DFT results

DFT-HSE06 run on MoFeGe [F-43m] finished: theoretical band gap = 0.54 eV
DFT-r2SCAN run on Gd2RuO5 [P4_2/m] finished: formation energy per atom = -2.76 eV per atom
r2SCAN+rVV10 run on ScInSb2 [P3m1] finished: formation energy per atom = -0.60 eV per atom
DFT-r2SCAN run on Ni3Pt2Cu3 [R-3m] finished: volumetric mass density = 12.90 g/cm^3, energy relative to competing phases = 38 meV per atom, E_coh = 4.71 eV per atom, density of states at the Fermi energy = 0.78 per eV per atom
DFT-HSE06 run on Y4MnFe3O12 [P2_1/c] finished: theoretical band gap with SOC = 2.18 eV
r2SCAN+D4 run on TeO2 [P4_32_12] finished: net magnetic moment μ = 0.00 Bohr magnetons per atom
DFT-r2SCAN run on SrAl2Si2 [P-3m1] finished: volume = 22.6 Å³/atom
DFT-PBEsol run on ScPt2Ga4 [R-3m] finished: volumetric mass density = 10.36 g/cm^3, energy relative to competing phases = -1 meV per atom, density of states at the Fermi energy = 0.20 per eV per atom
r2SCAN+U run on MgCoO2 [P3m1] finished: site magnetic moment (max.) = 2.47 Bohr magnetons, magnetisation μ_0M = 0.00 T, energy gain of the FM state over the most stable alternative spin configuration = -45 meV per magnetic atom
DFT-r2SCAN run on CaCr2O4 [Pmma] finished: formation energy per atom = -2.71 eV per atom [experiment: CaCr2O4 (Pnma): formation enthalpy = -1830 kJ/mol (298 K, thermochemical tables)]
r2SCAN+rVV10 run on MgCoTe3 [P2_1] (remark: the magnetic order is undecided) finished: net magnetic moment μ = 0.20 Bohr magnetons per atom
r2SCAN+U+rVV10 run on Fe3Sb7O14Br2 [R3] finished: formation energy per atom = -1.30 eV per atom